Computed values

Formula & Symmetry & Case & Functional & Remark & Result & experiment \\
\hline
As1 B3 P2 & I-4m2 & - & HSE06@PBE & - & computed VBM–CBM gap 1.82 eV & - \\
Li2 O6 Ti1 W1 & R3 & at 9 GPa & MS2 & - & computed E_g (direct) 3.925 eV & - \\
Cu1 Ru1 & Cmmm & - & PBEsol & - & V/N 12.8 Å3/atom & - \\
elpasolite Cs2NaYCl6 & - & - & GLLB-SC & doubtful & hole effective mass (harmonic mean over directions) 2.130 m_0 & - \\
Ge1 O8 Si2 Zr1 & Imm2 & - & PBE & - & E_f -2.35 eV per atom & - \\
rutile (TiO2) & - & - & PBEsol & - & average high-frequency dielectric constant 7.957; orientationally averaged refractive index in the long-wavelength limit 2.821 & electronic permittivity = 7.37 (rutile, weighted mean over directions), refractive index = 2.616 (rutile, at 589 nm, lower of two principal indices) \\
elpasolite (K2NaAlF6) & - & +1% biaxial strain in the (111) plane & HSE03 & - & computed VBM–CBM gap 9.00 eV & - \\
Co2 Ge1 Si1 & P2_1 & +0.5% uniaxial strain along [010] & PBE & - & total energy per atom referenced to zero strain 0.187 meV per atom; axial stress under uniaxial loading (tensile positive) 1.070 GPa & - \\
YGaAl2N4 & P3m1 & - & WC & - & hole effective mass (harmonic mean over directions) 0.853 m_0 & - \\
Li1 S4 Zr2 & C2/m & -1.2% biaxial strain in the (100) plane & PBE & - & density of states within about 0.2 eV of the Fermi energy 0.315 states/eV per atom; total energy per atom referenced to zero strain 2.895 meV per atom; average in-plane stress (tensile positive) -1.941 GPa & - \\
Al2 Sn1 Zr1 & Pmm2 & +1% uniaxial strain along [100] & PBE & - & V/N 20.3 Å3/atom & - \\
cubic CoPb2TeO6 & - & - & PBE & not the ground state & density of states within about 0.2 eV of the Fermi energy 0.643 states/eV per atom; spin polarisation near the Fermi level -99.49 %; maximum local spin moment 2.487 μ_B & CoPb2TeO6 (monoclinic ordered double perovskite, P21/c): ordered moment = 2.43 μB (for Co, 5 K, neutron powder diffraction) \\
bcc Au & - & - & PBE & doubtful & elastic constant C11 132.7 GPa; elastic constant C12 142.1 GPa & - \\
Ge3 N8 Si3 & P-6 & +1.5% biaxial strain in the (0001) plane & GLLB-SC & - & computed VBM–CBM gap 4.36 eV & - \\
Mo1 Se1 Te1 & P-6m2 & - & SevenNet-0+D3(BJ) (machine-learned potential) & - & lowest zone-center optical phonon frequency (negative if imaginary) 16.93 cm-1 & - \\
B1 Ge1 Li1 O4 & I-4 & +1.2% biaxial strain in the (001) plane & HSE06@PBE & - & computed E_g (direct) 6.835 eV & - \\
Ga1 Lu1 O3 & P6_3/mmc & -2.4% uniaxial strain along [1-100] & PBE0@PBE & - & computed VBM–CBM gap 5.25 eV & - \\
RuPd & R-3m & - & r²SCAN & - & V/N 14.2 Å3/atom & - \\
O6 Ru1 Sr2 Ti1 & P4/mbm & +2% biaxial strain in the (001) plane, other dimensions held & WC & - & density of states within about 0.4 eV of the Fermi energy 0.298 states/eV per atom; spin polarisation near the Fermi level -27.55 %; maximum local spin moment 1.161 μ_B & - \\
Hf1 O2 & P4_2/nmc & +2% uniaxial strain along [001] & PBEsol & - & lowest zone-center optical phonon frequency (negative if imaginary) 79.16 cm-1 & - \\
La1 Se4 Ta1 & Cmc2_1 & at 1 GPa & r²SCAN & - & first-shell Ta bond distance (max.) 2.784 Å; ΔV/V_0 -2.229 % & - \\
C2 Si1 Zr1 & Cm & at 6 GPa & HSE06@PBE & - & computed E_g (direct) 0.800 eV & - \\
Bi3SbS3Te3 & - & sheet, +1% biaxial strain in its plane & HSE06@PBE & - & computed E_g (direct) 1.536 eV & - \\
Al2 S1 Se1 & P-6m2 & -2.4% biaxial strain in the (0001) plane & PBE+D3(BJ) & without LO-TO splitting & ω_max(Γ) 500 cm-1 & - \\
Mo1 O6 Sr2 Zn1 & Fm-3m & - & PBE & - & V/N 12.9 Å3/atom & Mo1 O6 Sr2 Zn1 (I4/m): volume = 12.46 Å³/atom (diffraction) \\
BaCaTi2O6 & P4/mmm & -1% uniaxial strain along [001] & PBEsol & - & computed E_g (direct) 1.929 eV & - \\
C5 Ta4 W1 & I4/m & +3% uniaxial strain along [001] & LDA (VWN) & - & density of states within about 0.2 eV of the Fermi energy 0.366 states/eV per atom & - \\
Ge2 Si3 & Imm2 & +1% uniaxial strain along [001] & Tersoff (force field) & - & V/N 21.1 Å3/atom & - \\
Ge2 Sb2 Se1 Te4 & Cm & - & MACE-MPA-0 (machine-learned potential) & - & V/N 31.6 Å3/atom & - \\
alpha-quartz GeO2 & P3221 & +1.5% uniaxial strain along [1-100] & PBEsol & - & unit cell dimension a 5.038 Å; unit-cell edge length c 5.678 Å; mass density 4.220 g/cm^3; mean NN distance 1.752 Å; shortest Ge nearest-neighbour distance 1.751 Å; first-shell Ge bond distance (max.) 1.759 Å & unstrained GeO2 (low-quartz structure, hexagonal, P3121): a = 4.97, c = 5.65 Å; unstrained GeO2 (α-quartz type, P3121): density = 4.228 g/cm³ (298 K) \\
cubic SrTiO3 & Pm-3m & - & PBE & - & lowest zone-center optical phonon frequency (negative if imaginary) -135.5 cm-1 & - \\
Cl1 N1 Pb2 & R-3m & - & r²SCAN & - & V/N 22.3 Å3/atom & - \\